Simulation summary

crystal & space group & functional & remark & enthalpy of formation [eV per atom] & experiment \\
\hline
ordered Rb$_{0.5}$K$_{0.5}$Se$_{3}$ & #12 & HSE & - & -0.33 & - \\
Sn$_{2}$CGe & #186 & LDA+SOC & doubtful: it includes the strain energy of another functional's geometry & 0.68 & - \\
MgHfN2 & I41/amd & AM05 & doubtful: it includes the strain energy of another functional's geometry & -1.67 & - \\
Cr3C & Immm & MS1 & - & 0.36 & - \\
CSi$_{9}$ & #44 & DFT-LDA & - & 0.11 & - \\
AuCu & Pm-3m & LAK & - & -0.05 & AuCu (P4/mmm): formation enthalpy = -18 kJ/mol \\
CaAuMgSi$_{2}$ & #119 & HSE & - & -0.47 & - \\
Ga3In2Bi3Sb2 & C2 & PET-OMat-S (machine-learned potential) & - & -0.02 & - \\
Au2CdHfSe2Te2 & Fmm2 & BEEF-vdW & - & -0.35 & - \\
MoIr$_{2}$ & #63 & GGA-PBEsol & - & -0.35 & - \\
K2RhO2F & P-3m1 & SOGGA11 & - & -1.07 & - \\
W$_{5}$Au & #65 & MS-PBEl & - & 0.25 & - \\
CoPdPt$_{2}$Ni$_{4}$Ge$_{2}$Si$_{2}$ & #107 & HSE & - & -0.51 & - \\
PbHgSe$_{2}$ & #160 & RPA@r²SCAN & - & -0.20 & - \\
BaMnSnSb & #63 & HSE & - & -0.57 & - \\
Cu3CdZn2Te6 & P3m1 & GGA-PBEsol & - & -0.14 & - \\
BSF & #11 & r²SCAN+D3(BJ) & - & -1.57 & - \\
Cu2CdHfS2Se2 & Fmm2 & WC & doubtful: it includes the strain energy of another functional's geometry & -0.65 & - \\
PbHgSeTe & #187 & optB88-vdW & - & -0.14 & - \\
ordered WGe$_{0.5}$Si$_{0.5}$ & #225 & MS2 & - & 0.30 & - \\
LuHfNO$_{2}$ & #24 & HSE & - & -2.95 & - \\
Sr$_{2}$TiSnO$_{6}$ & #12 & r²SCAN+D3(BJ)-ATM & - & -3.01 & - \\
TlInSeBr$_{6}$ & #82 & PET-OMat-S (machine-learned potential) & - & -0.59 & - \\
Ti$_{2}$VC$_{2}$Si & #186 & N12 & - & -0.82 & - \\
ScInN2 & P4/nmm & GGA-PBEsol & - & -0.96 & - \\
TiAgZn2 & Fm-3m & PBEsol+SOC & - & -0.11 & - \\
RhPt & #221 & optB88-vdW & - & 0.18 & - \\
Y$_{3}$BiO$_{4}$Se$_{2}$ & #38 & r²SCAN & - & -2.80 & - \\
MgZn$_{7}$S$_{4}$O$_{4}$ & #8 & DFT-LDA & - & -1.37 & - \\
KLiSe & #62 & r²SCAN+rVV10 & - & -1.37 & - \\
HfZrPt$_{2}$S$_{8}$ & #12 & HSE06+D3(BJ) & - & -1.20 & - \\
CaAgIn$_{5}$ & #123 & GGA-PBEsol & - & -0.22 & - \\